DFT results

PBE0 predicts that AgKBr2 (P-3m1) (under 2 GPa) has a calculated minimum vertical band gap of 3.965 eV. HSE06 predicts that Bi2Te2S (R-3m) (+3.6% equibiaxial strain in (0001), other strain components zero) has a calculated minimum vertical band gap of 0.347 eV. When unstrained Bi2Te2S (R-3m) is measured, the band gap is 0.22 eV (polycrystal, from the Seebeck coefficient against temperature). GW (G0W0@PBE) predicts that ordered Hf0.5Zr0.5O2 (P-4m2) (applied [001]–[110] shear of +2.25%) has a calculated minimum vertical band gap of 6.000 eV. PBEsol gives NaBiF2Br2 (P4mm) (+2% biaxial strain in the (001) plane) a calculated minimum vertical band gap of 1.567 eV. HSE06@PBE gives InGa2Al3As6 (Cm) (-1.5% biaxial strain in the (001) plane, other dimensions held) a calculated minimum vertical band gap of 1.504 eV. HSE06@PBE gives InGaO3 (R32) a calculated minimum vertical band gap of 3.373 eV. In the lab, InGaO3 (β-Ga2O3 type, C2/m) shows a band gap of 3.3 eV (approximate). SCAN predicts that chalcopyrite magnesium silicon diphosphide (I-42d) has a calculated minimum vertical band gap of 1.624 eV. In experiments on it, the band gap is 2.03 eV (chalcopyrite, 298 K, pseudodirect, E perpendicular to c, photoconductivity). vdW-DF gives lead metastannate (P4mm) a calculated minimum vertical band gap of 0.847 eV. In the lab, PbSnO3 (Fd-3m) shows a band gap of 2.8 eV (powder, UV-vis diffuse reflectance).